Calculated properties

PET-MAD-S 1.6 (machine-learned potential) run on ReV3 [Fm-3m, No. 225] finished: atomic volume = 14 Å³ per atom
HSE06 run on AgAuHgSiSeTe3 [P1] finished: atomic volume = 30 Å³ per atom
LDA run on SnMg2Ca2Ge [Imma, No. 74] finished: atomic volume = 25 Å³ per atom
PBEsol run on Sr2Ge3Al5 [P-4m2, No. 115] finished: atomic volume = 22 Å³ per atom
PBEsol run on CsRbHCl [R3m], -0.8% biaxial strain in the (0001) plane finished: atomic volume = 33 Å³ per atom
PET-OMat-S (machine-learned potential) run on NaPbSeCl [R3m] finished: atomic volume = 28 Å³ per atom
r²SCAN run on Cd3PtBa [I4mm, No. 107] finished: atomic volume = 26 Å³ per atom
PET-OMAD-S (machine-learned potential) run on Be2Si2BiSb3 [C2, No. 5] finished: atomic volume = 25 Å³ per atom
vdW-DF-cx run on SnO [P2_13, No. 198] finished: atomic volume = 18 Å³ per atom [experimental value: SnO (P4/nmm): volume = 18.13 Å³/atom (296 K, diffraction)]
r²SCAN run on MgBaSe2 [R3m, No. 160] finished: atomic volume = 28 Å³ per atom
PBEsol run on YLa3S6 [P3m1, No. 156], (11-20)-plane biaxial strain: -0.5% finished: atomic volume = 25 Å³ per atom
PBEsol run on MgSrO4 [C2, No. 5] finished: atomic volume = 12 Å³ per atom
PBEsol run on Al2Mo3Ti2Ta [C2, No. 5] finished: atomic volume = 16 Å³ per atom
r²SCAN run on Ga2O [P63mc] finished: atomic volume = 16 Å³ per atom
PET-OMat-S (machine-learned potential) run on Sc2PtAg [P4/mmm] finished: atomic volume = 19 Å³ per atom
N12 run on Cu2Si [Immm, No. 71] finished: atomic volume = 12 Å³ per atom
HSE06 run on Hg4CdSSe4 [I-4m2, No. 119] finished: atomic volume = 29 Å³ per atom
rVV10 run on Bi2S2Se [R-3m, No. 166], uniaxial [1-100] strain of +1.6% finished: atomic volume = 28 Å³ per atom
LDA run on Ga4TeSeS2 [Cm, No. 8], (100)-plane biaxial strain: +1% finished: atomic volume = 24 Å³ per atom
HSE12 run on NiPt2Co [P2/m, No. 10], (001)-plane biaxial strain: +2.4% finished: atomic volume = 14 Å³ per atom
r²SCAN run on BN [F-43m], +3.6% uniaxial strain along [111] finished: atomic volume = 6 Å³ per atom [experimental value: unstrained BN (F-43m): volume = 5.91 Å³/atom (diffraction)]
PET-OMat-S (machine-learned potential) run on AuBaSi [P-6m2, No. 187] finished: atomic volume = 28 Å³ per atom
PBEsol run on Zn4HgTe5 [R3m] finished: atomic volume = 29 Å³ per atom
PBEsol run on MgCu2SiTe4 [I-4, No. 82] finished: atomic volume = 27 Å³ per atom